PBEsol run on (11-20)-oriented Mo2MnMgN4 surface [P-3m1], 4.3 Å thick layer finished: N(E) within ~0.2 eV of EF = 0.566 states/eV per atom, spin polarization near the Fermi level = -41.33 %, highest spin magnetic moment among all atomic sites = 2.116 μ_B
LDA run on Sn2Hf2TeS3Se4, atomically thin sheet (remark: doubtful) finished: IP = 6.08 eV
PBEsol run on MoTaTe4, atomically thin sheet finished: enthalpy of formation = -0.28 eV atom⁻¹
r2SCAN+D3(BJ) run on CdCl2-type cadmium bromide, atomically thin sheet, 1L finished: calculated bandgap energy = 3.99 eV; vs measured: bulk CdBr2 (R-3m): optical gap 4.96 eV (lowest exciton absorption band)
PBE+D3(BJ) run on (11-20)-oriented In4CdAs4S surface [R3m], 6.5 Å thick layer finished: electron affinity (EA) = 4.30 eV
PBEsol run on (001)-oriented pyrite-type CdS2 surface [Pa-3], 9.4 Å thick layer finished: calculated Eg (direct) = 1.383 eV
PBEsol run on Sn2CGe [R3m], P on the Ge site, dopant: P, 25% finished: N(E) within ~0.4 eV of EF = 0.224 states/eV per atom
LDA run on SnSSe [P21/m], sheet, 2 layers finished: IP = 6.29 eV
PBEsol run on CSi2 [Imma], (110) surface, 5.1 Å film finished: IP = 4.27 eV
PBE run on rock-salt lanthanum arsenide (remark: doubtful) finished: N(E) within ~0.4 eV of EF = 0.130 states/eV per atom
rev-vdW-DF2 run on GeSb2SeTe3 [R3m] (remark: doubtful: the gap is so narrow that the bands may be inverted) finished: hole effective mass mh* harmonically averaged over directions = 0.101 m0
PBE run on (0001)-oriented C40 vanadium disilicide surface, 10.6 Å thick layer finished: workfunction = 4.11 eV; vs measured: VSi2 (P6222): work function 3.2 eV (298 K)
MACE-MPA-0 (machine-learned potential) run on Zn3STe2 [P3m1] finished: bulk modulus B0 = 45 GPa
SCAN run on (11-20)-oriented AlGa2PAs2 surface [P3m1], 8.0 Å thick layer finished: electron affinity (EA) = 4.06 eV
PBE run on (010)-oriented ordered Si0.5Ge0.5 surface [Ama2], 5.5 Å film with H-terminated surfaces finished: calculated Eg (direct) = 1.957 eV
rev-vdW-DF2 run on Hf2Sn2PtSe10 [P3m1] finished: enthalpy of formation = -0.74 eV atom⁻¹